{"compound": "Nb3Ir", "space_group": "Pm-3n", "method": "PBE+D3", "E_form [eV per atom]": -0.43}
{"compound": "α-TeO2", "space_group": "No. 92", "method": "HSEsol", "calculated energy band gap [eV]": 4.17, "measured": "optical gap 3.75 eV (α)"}
{"compound": "intermetallic RhSn2", "space_group": "No. 140", "method": "r2SCAN+D4", "E_form [eV per atom]": -0.38}
{"compound": "KYbSiS4", "space_group": "No. 4", "method": "revPBE", "E_form [eV per atom]": -1.21}
{"compound": "Ti2Ga", "space_group": "P63/mmc", "method": "LDA", "spin moment per Ti atom [Bohr magnetons]": 0.00}
{"compound": "zirconium boride (ZrB12)", "space_group": "No. 225", "method": "r2SCAN", "E_form [eV per atom]": -0.23}
{"compound": "α-Cr2O3", "method": "BEEF-vdW", "a-axis length [Å]": 4.993, "c [Å]": 13.812, "measured": "a = 4.96, c = 13.59 Å (corundum)"}
{"compound": "chalcopyrite CuGaSe2", "system": "r2SCAN-optimized structure", "method": "B3LYP", "calculated energy band gap [eV]": 1.55, "measured": "band gap 1.7 eV (chalcopyrite)"}
{"compound": "calcium iodide (CaI2)", "space_group": "No. 164", "method": "OFR2", "V/N [Å3/atom]": 39.9}
{"compound": "1T-SnSe2", "space_group": "No. 164", "method": "r2SCAN0", "calculated direct band gap [eV]": 2.76, "measured": "smallest direct gap 1.97 eV (CdI2 type, single crystal, 77 K, allowed direct transitions, optical absorption edge)"}
{"compound": "CaZnOS", "space_group": "No. 186", "method": "PBEsol", "calculated direct band gap [eV]": 2.75, "measured": "optical gap 4.5 eV (the peak of the host exciton's band, not its onset, at 10 K, by luminescence excitation spectroscopy, on a powder)"}
{"compound": "hexagonal La2O3", "method": "vdW-DF2", "elastic tensor component C33 [GPa]": 126, "elastic tensor component C44 [GPa]": 53.0, "elastic tensor component C66 [GPa]": 37.7}